| Compound | Symmetry | System | measured | Functional | Remark | Result |
|---|---|---|---|---|---|---|
| NbPbS<sub>2</sub> | P6<sub>3</sub>/mmc | Se<sub>S</sub> defect, doped with 6.25% selenium | - | DFT (PBE) | doubtful | DOS within ~0.4 eV of E<sub>F</sub> 0.360 states/eV per atom |
| ordered In<sub>0.5</sub>Al<sub>0.5</sub>N (110) surface | I-42d | t<sub>film</sub> = 8.3 Å | - | PBE0@PBE | - | electron affinity χ 3.76 eV |
| Si2CGe | P3m1 | - | - | r2SCAN meta-GGA | - | DOS within ~0.4 eV of E<sub>F</sub> 0.131 states/eV per atom |
| δ-H<sub>2</sub>Ti | Fm-3m | O<sub>H</sub> defect, 1/16 substitution | - | DFT (PBE) | - | cell length a 4.471 Å; mean distance between the dopant and its 4 nearest neighbours 1.951 Å; relative change in mean atomic volume 3.337 % |
| beta-BMo (001) surface | - | t<sub>film</sub> = 9.2 Å | - | r2SCAN meta-GGA | - | average nearest-neighbour interatomic distance 2.043 Å; film thickness (nucleus to nucleus) 7.644 Å; minimum interatomic distance 1.791 Å |
| MnCo2Ni | Pmm2 | (110) surface, 8.2 Å film | - | DFT (PBE) | - | DOS within ~0.2 eV of E<sub>F</sub> 1.234 states/eV per atom; spin polarisation near the Fermi level -41.39 %; largest local spin magnetic moment μ<sub>spin</sub> 3.524 Bohr magnetons |
| AsGa<sub>3</sub>PSb | P3m1 | Cd<sub>Ga</sub> defect (next to 1 As and 3 P), 1/12 substitution | - | DFT-LDA | doubtful: it includes the strain energy of another functional's geometry | substitution energy 0.59 eV |
| ordered Hf<sub>0.25</sub>Zr<sub>0.75</sub>O<sub>2</sub> | Pmm2 | F<sub>O</sub> defect (site 6 of 6), 1/16 substitution | - | DFT (PBE) | doubtful: it includes the strain energy of another functional's geometry | substitution energy 1.61 eV |
| PbSSeSn (11-20) surface | R3m | t<sub>film</sub> = 8.4 Å | - | HSE06@PBE | - | E<sub>vac</sub> − E<sub>VBM</sub> 4.74 eV |
| Al<sub>2</sub>Ti (001) surface | Cmcm | t<sub>film</sub> = 9.4 Å | - | DFT (PBE) | - | DOS within ~0.2 eV of E<sub>F</sub> 0.795 states/eV per atom |
| wurtzite AsGa | - | - | AsGa (F-43m): volume 22.59 Å³/atom (diffraction) | DFT (PBEsol) | - | cell volume per atom 22.6 Å^3/atom |
| ordered Mg<sub>0.5</sub>Cd<sub>0.5</sub>Cu<sub>2</sub>SiSe<sub>4</sub> | Pm | - | - | HSE06 hybrid DFT | doubtful: it includes the strain energy of another functional's geometry | mixing enthalpy with respect to Pmn21 MgCu<sub>2</sub>SiSe<sub>4</sub> and Pmn21 CdCu<sub>2</sub>SiSe<sub>4</sub> 0.244 meV per atom |
| Sr2Pd2In | C2/c | Ag substituting for Pd, 8.33% Ag | - | DFT (PBE) | - | cell length a 10.63 Å; b lattice parameter 6.112 Å; lattice parameter c 8.433 Å; mean distance between the dopant and its 3 nearest neighbours 2.863 Å; relative change in mean atomic volume 0.951 % |
| rock salt MgSe (001) surface | Fm-3m | t<sub>film</sub> = 10.9 Å | - | r2SCAN meta-GGA | - | average nearest-neighbour interatomic distance 2.671 Å; film thickness (nucleus to nucleus) 8.401 Å; minimum interatomic distance 2.614 Å |
| NiPtSi<sub>2</sub> (010) surface | Pmc2<sub>1</sub> | t<sub>film</sub> = 5.9 Å | - | DFT (PBE) | - | work function Φ 4.74 eV |
| IrRu<sub>3</sub> | P-3m1 | Fe<sub>Ir</sub> defect, doped with 25% iron | - | r2SCAN meta-GGA | - | cell length a 2.710 Å; lattice parameter c 17.14 Å; mean distance between the dopant and its 12 nearest neighbours 2.678 Å; relative change in mean atomic volume -0.790 % |
| corundum-type Ga<sub>2</sub>O<sub>3</sub> | - | - | smallest direct gap 5.32 eV (corundum) | DFT (PBEsol) | - | calculated minimum direct band gap 2.965 eV |
| L1₀-ordered AgAu (110) surface | - | t<sub>film</sub> = 4.1 Å | - | DFT (PBE) | - | DOS within ~0.2 eV of E<sub>F</sub> 0.345 states/eV per atom |
| CCsNS (100) surface | Pnma | t<sub>film</sub> = 4.0 Å | - | revTPSS | doubtful: it includes the strain energy of another functional's geometry | specific surface energy 0.06 J/m² |
| fluorite-type Al<sub>2</sub>Cu | Fm-3m | neutral C<sub>i</sub> defect, 24-atom simulation cell | - | AM05 | - | DOS within ~0.4 eV of E<sub>F</sub> 0.296 states/eV per atom |
| rock-salt RbF | Fm-3m | (001) surface, 8.6 Å film | - | SevenNet-l3i5 (machine-learned potential) | - | specific surface energy 0.17 J/m² |
| ordered PbZr<sub>0.5</sub>Ti<sub>0.5</sub>O<sub>3</sub> | P4mm | - | - | r2SCAN meta-GGA | - | cell volume per atom 13.8 Å^3/atom |
| rutile HfO<sub>2</sub> (110) surface | - | t<sub>film</sub> = 6.9 Å | bulk HfO2 (monoclinic, P21/c): smallest direct gap 5.61 eV (powder, 300 K, diffuse reflectance) | HSE06 hybrid DFT | - | calculated minimum direct band gap 5.586 eV |
| ordered HgS<sub>0.6</sub>Se<sub>0.4</sub> (11-20) surface | R3m | t<sub>film</sub> = 4.2 Å | - | DFT (PBEsol) | - | E<sub>vac</sub> − E<sub>VBM</sub> 5.39 eV |
| PW (11-20) surface | P-6m2 | t<sub>film</sub> = 9.6 Å | - | revPBE | - | DOS within ~0.2 eV of E<sub>F</sub> 0.709 states/eV per atom |
| ordered Cd<sub>0.75</sub>Hg<sub>0.25</sub>Te | P-43m | - | - | DFT (PBEsol) | - | highest zone-center phonon frequency of the computed cell 147.6 cm⁻¹; mixing enthalpy with respect to F-43m HgTe and F-43m CdTe 3.370 meV per atom |
| Mg<sub>3</sub>Se<sub>4</sub>Sn | Pm-3m | - | - | MACE-MPA-0 (machine-learned potential) | - | G<sub>VRH</sub> 28.00 GPa; modulus of elasticity (Hill average) 72.41 GPa; highest zone-center phonon frequency of the computed cell 163.1 cm⁻¹; VRH Poisson's ratio 0.293; longitudinal wave velocity of the polycrystalline aggregate 4.565 km s⁻¹; polycrystalline transverse sound velocity 2.469 km s⁻¹ |
| ordered AlP<sub>0.75</sub>Sb<sub>0.125</sub>As<sub>0.125</sub> | R3m | - | - | DFT (PBEsol) | doubtful: the cell and its end members may not have kept one structure | mixing enthalpy with respect to R3m Al<sub>4</sub>P<sub>3</sub>As and R3m Al<sub>4</sub>P<sub>3</sub>Sb 2.046 meV per atom |
| SnSiO4 | C2221 | (110) surface, 10.2 Å film | - | DFT (PBEsol) | - | specific surface energy 0.46 J/m² |
| ordered K<sub>0.5</sub>Na<sub>0.5</sub>F | R-3m | - | - | DFT (PBEsol) | - | cell length a 3.499 Å; lattice parameter c 17.42 Å; ρ 2.700 g/cm³; average nearest-neighbour interatomic distance 2.440 Å; minimum interatomic distance 2.388 Å |
| C<sub>4</sub>PdPtRb<sub>4</sub> (11-20) surface | P-3m1 | t<sub>film</sub> = 5.3 Å | - | PBE0@PBE | - | E<sub>vac</sub> − E<sub>VBM</sub> 2.55 eV |
| diamond-cubic Ge | Fd-3m | - | Poisson's ratio 0.279, longitudinal speed of sound 5.295 km/s (cubic, 0 K), transverse speed of sound 3.18 km/s (298 K, quasi-isotropic), Debye temperature 378 K (diamond) | DFT (PBE) | - | VRH Poisson's ratio 0.200; longitudinal wave velocity of the polycrystalline aggregate 4.864 km s⁻¹; polycrystalline transverse sound velocity 2.978 km s⁻¹; Debye temperature from elastic constants 339.0 K |